DFT results

1. potassium calcium bromide [Cmcm, #63], (001) plane strained biaxially by -0.75%: HSE06 calculated band gap 5.67 eV
2. barium orthogermanate [Fddd, #70], lattice fixed to that of Ba₂SiO₄: r2SCAN+rVV10 calculated band gap 4.48 eV
3. α-SnS [Pnma], -2% biaxial strain in the (100) plane: HSE06 calculated band gap 1.06 eV [experiment: unstrained SnS (alpha-SnS, orthorhombic Pnma): band gap 1.05 eV]
4. CsLi₂Cl₃ [P4̄m2, #115]: LAK calculated band gap 6.19 eV
5. HfTaNbAu [I4/mmm]: r2SCAN calculated band gap 0.00 eV
6. Ta₂CTe₂ [R3̄m, #166]: vdW-DF3-opt2 calculated band gap 0.00 eV
7. In₃Al₃As₂Sb₄ [P3m1, #156], lattice fixed to that of In₃Al₃P₂Sb₄: HSE06 calculated band gap 0.19 eV
8. Hf2ZrPbSe8 [P3m1]: HISS+SOC calculated band gap 0.42 eV
9. Ni₃In [Pm3̄m, #221]: r2SCAN+rVV10 calculated band gap 0.00 eV [experiment: Ni3In (P63/mmc): band gap 0 eV (a metal, no gap)]
10. calcium oxide [P6₃/mmc, #194], (0001) plane strained biaxially by +0.75%: r2SCAN calculated band gap 3.64 eV [experiment: unstrained CaO (Fm-3m): band gap 7.0 eV]
11. Rh₂PtCoAl₄ [R3̄m, #166]: HSE06 calculated band gap 0.00 eV
12. copper(II) sulfide [P6₃mc, #186], (0001) plane strained biaxially by +1.2%: HSE06 calculated band gap 0.00 eV
13. strontium hafnate [Cmcm, #63], (001) plane strained biaxially by +2%: HSE06 calculated band gap 5.61 eV [experiment: unstrained SrHfO3 (cubic perovskite, Pm-3m): band gap 6.1 eV]
14. ordered Ag₂S₀.₅Se₀.₅ [P4mm, #99]: HSEsol calculated band gap 1.68 eV
15. NiPdZn2As2 [P-4m2], -0.75% uniaxial strain along [100]: HSE06 calculated band gap 0.00 eV
16. Zr₂AgAl [Pmm2, #25]: TM calculated band gap 0.00 eV
17. Ca₂AlO₄ [I4/mmm, #139]: r2SCAN calculated band gap 0.00 eV
18. HfNiZn₂ [F4̄3m, #216]: HSE06 calculated band gap 0.00 eV
19. Mg2Y3Sc [P4/mmm], -1.5% uniaxial strain along [100]: r2SCAN calculated band gap 0.00 eV
20. ZnGaAlSO₃ [P1, #1]: PBEsol+D3(BJ) calculated band gap 2.23 eV
21. W₂Ta₃ [C2/m, #12], lattice fixed to that of Nb₂Ta₃: HSE06 calculated band gap 0.00 eV
22. Ba3Zr2PbO9 [P-3m1], -2.25% biaxial strain in the (0001) plane, other dimensions held: TASK calculated band gap 4.20 eV
23. stishovite (silica) [P4₂/mnm, #136]: PBEsol calculated band gap 5.37 eV [experiment: optical gap 8.75 eV (single crystal, 290 K, optical absorption threshold)]
24. rutile GeO2 [P42/mnm], -2% uniaxial strain along [110]: r2SCAN+D3(BJ) calculated band gap 2.74 eV [experiment: unstrained GeO2 (rutile, P42/mnm): band gap 4.68 eV (10 K, optical absorption)]